compound	space group	functional	result	experiment
gamma-InSe	#160	r2SCAN0	computed smallest valence-to-conduction band separation at the same k-point 2.11 eV	smallest direct gap 1.35 eV (rhombohedral)
Rh	-	PBE+D3	c33 450 GPa; c44 206 GPa; c66 206 GPa	C44 184 GPa (single crystal)
ErPt3	Pm-3m	BLYP	mean atomic volume 18.3 A^3/atom	volume 16.63 Å³/atom (diffraction)
6H-perovskite ZnBa₃Sb₂O₉	-	B3LYP	computed smallest valence-to-conduction band separation at the same k-point 4.10 eV	-